Formula; Space group; Functional; Cell volume per atom [Å3/atom]; observed
CsPrCdTe3; Cmcm; r²SCAN+rVV10; 39; volume = 38.59 Å³/atom (293 K, diffraction)
trigonal Br6MnPuTl; P-31c; r²SCAN+U; 36; -
Ni4PdSe8; C2/m; DFT (r2SCAN); 19; -
tetragonal CeGe2Rh2; I4/mmm; DFT (r2SCAN); 18; -
monoclinic La3Si4Zn2; C2/m; DFT (r2SCAN); 22; -
Rb6AsP; P-6m2; r²SCAN+rVV10; 41; -
monoclinic As4Fe4Hf3; Pm; DFT (r2SCAN); 16; -
monoclinic AlO6PaSr2; P21/c; DFT (r2SCAN); 13; -
hexagonal Ga3Hf3Rh2; P-62m; DFT (r2SCAN); 18; -
orthorhombic AmLaMn2O6; Pmc21; r²SCAN+U; 12; -
orthorhombic As4La5S; Immm; r²SCAN+rVV10; 29; -
triclinic Ag5Cl8Rb; P-1; r²SCAN+rVV10; 24; -
orthorhombic HgILiSe; Pmma; r²SCAN+rVV10; 30; -
orthorhombic AlPtSm; Pnma; DFT (r2SCAN); 20; -
orthorhombic NO5Pu; Imm2; r²SCAN+rVV10; 14; -
monoclinic AcAl2CrO6; C2/c; r²SCAN+U; 12; -